Calculated properties

Formula; Symmetry; Case; Functional; Remark; Result; experimental value
CsNaSn; P-3m1; -; r2SCAN+rVV10; -; magnetic moment 0.0 μB/atom; -
2H-CuScO2; P63/mmc; -; DFT-PBEsol; -; bulk modulus 149 GPa; -
Cd5SSe4; P3m1; Ag replacing Cd (Ag_{Cd}); r2SCAN+rVV10, against HSE06's band edges; -; defect's deepest level, from the nearer band edge 0.73 eV; -
Al47MgSc16; I4/mmm; -; DFT-r2SCAN; -; calculated band gap 0.0 eV; -
GaO3Si; P21; -; r2SCAN+rVV10; -; "density 3.54 g/cm³; energy above competing phases 116 meV/atom; cohesive energy 5.71 eV/atom"; -
A15 Mo3Ge; Pm-3n; (221) surface; DFT-r2SCAN; -; work function 4.2 eV; -
La3Sn4; Cmcm; (021) slab; DFT-r2SCAN; -; surface energy 0.8 J/m2; -
tohdite (Al5HO8); -; (10-10) slab; DFT-r2SCAN; on (10−10), next to Al and O; "barrier to splitting adsorbed H2 in r2SCAN 1.12 eV; barrier to splitting gaseous H2 in r2SCAN 1.059 eV; transition-state energy for splitting H2 in r2SCAN 1.06 eV"; -
Ti4CN; Imma; -; r2SCAN, harmonic; -; "lowest optical phonon at Γ (negative if imaginary) by r2SCAN 205 cm⁻¹; highest phonon at Γ without the LO shift by r2SCAN 730 cm⁻¹; lowest phonon among the waves that double the cell (negative if imaginary) by r2SCAN 83 cm⁻¹; most imaginary phonon (negative, or 0 if there is none) by r2SCAN 0 cm⁻¹; top of the phonon spectrum by r2SCAN 730 cm⁻¹; mean phonon frequency by r2SCAN 363 cm⁻¹"; -
Ba8Bi8CdIn8O48Sr7; P1; (11-1) slab; DFT-r2SCAN; may be polar; surface energy 1.2 J/m2; -
Ti35Sn; P-6m2; -; DFT-r2SCAN; -; "shear modulus 49 GPa; Young's modulus 128 GPa"; -
SrDyCuSe3; Pnma; -; DFT-r2SCAN; -; "shear modulus 27 GPa; Young's modulus 70 GPa"; -
HgO2; Pbca; -; DFT-HSE06; -; volume 16 Å³/atom; volume = 14.62 Å³/atom (diffraction)
CuNb36O96Sr5; P1; -; DFT-r2SCAN; the magnetic order is undecided; magnetic moment 0.0 μB/atom; -
CoGe2Nd2; C2/m; -; DFT-PBEsol; -; bulk modulus 86 GPa; -
Ag2C2O6Zn; R-3; (01-18) slab; DFT-r2SCAN; -; surface energy 0.4 J/m2; -
C5ScTaZr3; R3m; -; DFT-r2SCAN; -; formation energy -0.9 eV/atom; -
Se4SrY2; Pnma; -; DFT-r2SCAN; -; bulk modulus 55 GPa; -
Ir4SiZn3; I4/mmm; -; DFT-r2SCAN; -; "density 15.52 g/cm³; energy above competing phases 5 meV/atom; cohesive energy 5.07 eV/atom; states at Fermi level 0.23 per eV per atom"; -
Mg15HgB144N16; R3m; -; DFT-r2SCAN; -; calculated band gap 1.6 eV; -
GaNi2Sc; P63/mmc; -; DFT-r2SCAN; -; "density 6.76 g/cm³; energy above competing phases 19 meV/atom; cohesive energy 4.61 eV/atom; states at Fermi level 0.71 per eV per atom"; -
LiN4Ti3; Cmmm; -; DFT-r2SCAN; -; "shear modulus 193 GPa; Young's modulus 457 GPa"; -
scheelite-type GeO4Zr; -; -; PBE0; -; calculated band gap 6.6 eV; -
BaFeS5Sm2; I4/mcm; -; DFT-r2SCAN; -; formation energy -2.0 eV/atom; -
B2La5N6; C2/m; (311) slab; DFT-r2SCAN; -; work function 1.6 eV; -
O5TaV; Pnma; -; G0W0 with spin-orbit coupling; -; calculated band gap 4.0 eV; -
BiO4Sb; Pnna; -; DFT-r2SCAN; -; volume 13 Å³/atom; BiO4Sb (C2/c): volume = 12.86 Å³/atom (293 K, diffraction)
Co3Ni2O8; Imm2; neutral O monovacancy (V_{O}); DFT-r2SCAN; -; change of the net moment by a vacancy 0.00 μB; -
InPdY; P-62m; -; DFT-r2SCAN; -; magnetic moment 0.0 μB/atom; -
BMg; R-3m; -; derived from r2SCAN, and from the RPA on the lowest face (on RPBE's orbitals, with r2SCAN's relaxation); -; ratio of shear modulus times atomic spacing to surface energy by the RPA 15.3; -
BiSe2; C2/m; -; r2SCAN+rVV10; -; calculated band gap 0.9 eV; -
PbDyCuSe3; Pnma; -; HSE06 with spin-orbit coupling where it matters, averaged at 300 K, over all directions; without spin-orbit coupling; mean hole mass in HSE06 1.04 mₑ; -